Calculated properties

[GLLB-SC] ZrBr2, sheet (remark: doubtful): CBM effective mass = 0.72 m_0
[DFT (PBE)] rhombohedral antimony (R-3m) (remark: without LO-TO splitting): highest-frequency Γ mode without LO–TO splitting = 145 cm⁻¹ [lab value: highest zone-centre phonon = 149.2 cm⁻¹ (rhombohedral beta-phase (grey arsenic type), Raman spectroscopy)]